Calculated properties

compound & space group & method & volume [Å³ per atom] & experimental value \\
\hline
MgZnSiGeP4 & I-4 & HSE06 hybrid DFT & 20.5 & - \\
BaSrRu$_{2}$Te$_{2}$O$_{12}$ & C2 & r2SCAN meta-GGA & 14.8 & - \\
post-perovskite calcium metastannate & - & r2SCAN+D3(BJ)-ATM & 12.1 & CaSnO3 (Pm-3m): volume = 10.97 Å³/atom (diffraction) \\
CdGa$_{2}$HfO$_{6}$ & P$\bar{3}$m1 & DFT (PBEsol) & 11.7 & - \\
MnFe$_{2}$PdCo$_{2}$ & P2/m & DFT (PBEsol) & 12.1 & - \\
germanous oxide & Pmn2$_{1}$ & r2SCAN+rVV10 & 15.3 & - \\
YZn$_{2}$Al$_{2}$ & Fmmm & r2SCAN meta-GGA & 18.1 & - \\
LaPdCuGa & R3m & DFT (PBEsol) & 19.6 & - \\